Within PW91, Pb3STe2 [I4/mmm] (remark: doubtful: the gap is so narrow that the bands may be inverted) is found to have an electron effective mass of 0.15 m_e.
H5As3O10 [P-1] was studied in rev-vdW-DF2, where its volume equals 10.3 Å³/atom. As measured, it has a volume of 10.29 Å³/atom (diffraction).
Within vdW-DF-C09, AgIn [C2/m] is found to have a formation energy of 0.03 eV/atom.
A sheet of β-GaS [P63/mmc] (4 layers) was studied in PBEsol+D3(BJ), where its calculated band gap equals 1.64 eV. In the lab, GaS (hexagonal layered, P63/mmc) shows an optical gap of 3.02 eV (few layers, film, 2 layers, UV-visible absorption spectroscopy).
A (112̄0) slab of w-indium mononitride (5.4 Å thick) was studied in r2SCAN0, where its ionization potential equals 6.30 eV.
Within DFT (PBE), neutral interstitial Si in β-trisilicon tetranitride [P6₃/m] (28-atom supercell, N-rich conditions) (remark: doubtful: it includes the strain energy of another functional's geometry) is found to have a formation energy of 9.01 eV.
Cd₄Se₂STe [Amm2] was studied in PET-OMat-S (machine-learned potential), where its volume equals 30.5 Å³/atom.
Within PBE+D3(BJ), W₂SSe₃ [C2/m] is found to have a lattice constant a of 25.88 Å, a lattice constant b of 3.249 Å, a lattice constant c of 5.621 Å and a β of the conventional cell of 102.0 °.